Q: What does MACE-MPA-0 (machine-learned potential) give for Sn3TiO8 in Immm (+2% biaxial strain parallel to (001), zero out-of-plane strain)?
A: The strain energy per atom is 13.86 meV atom⁻¹ and the average in-plane stress (tensile positive) is 8.746 GPa.

Measurements on unstrained Ga2SeTe2 (defect zincblende with ordered vacancy planes, F-43m) find a band gap of 1.22 eV (optical transmission and reflectance).
Task: estimate the M06 result for Ga2SeTe2 in Imm2 (+2.25% strain along [100], no Poisson relaxation).
Answer: calculated E_g 2.43 eV

Q: What does PBEsol0 give for LiMgSeH in R-3m?
A: The calculated E_g is 4.20 eV.

Task: estimate the GGA-PBEsol result for SnZn2SiSb4 in I-4.
Answer: formation energy from the elements 0.03 eV per atom

Task: estimate the GGA-PBEsol result for Ga4In3P6As in Cm ((100) biaxial strain, ε = -0.75%).
Answer: reciprocal of the direction-averaged inverse hole effective mass 0.159 m₀, strain energy per atom 1.257 meV atom⁻¹ and average in-plane stress (tensile positive) -1.118 GPa

Task: estimate the PET-OMAD-S (machine-learned potential) result for Bi3SbTe3 in P2_1/m.
Answer: formation energy from the elements -0.09 eV per atom

In the lab, unstrained Mn2N (orthorhombic, Pbcn) shows an ordered moment of 1.6 μB (for Mn, 120 K).
Q: What does MS2 give for Mn2N in Pnnm ((001) biaxial strain, ε = -1%)?
A: The electronic density of states near the Fermi level (within about 0.2 eV) is 0.559 states/eV per atom, the degree of spin polarisation around E_F is -19.76 % and the max. atomic spin moment m_s is 2.367 μ_B.

Q: What does GGA-PBEsol give for CuPtBa2 in R3m ((0001) biaxial strain, ε = -1.5%)?
A: The electronic density of states near the Fermi level (within about 0.2 eV) is 0.956 states/eV per atom, the ⟨v_F⟩ is 2.870 10⁵ m/s, the strain energy per atom is 4.202 meV atom⁻¹ and the average in-plane stress (tensile positive) is -1.173 GPa.